DFT results

[PBE0] cubic Laves phase LuAl2: lattice constant a = 7.739 Å; vs experiment: a = 7.743 Å (X-ray diffraction)
[revPBE] RbAg2SbS4 in P3221 (remark: it relaxed far from the starting structure): volume = 32.4 Å³/atom; vs experiment: volume = 26.49 Å³/atom (diffraction)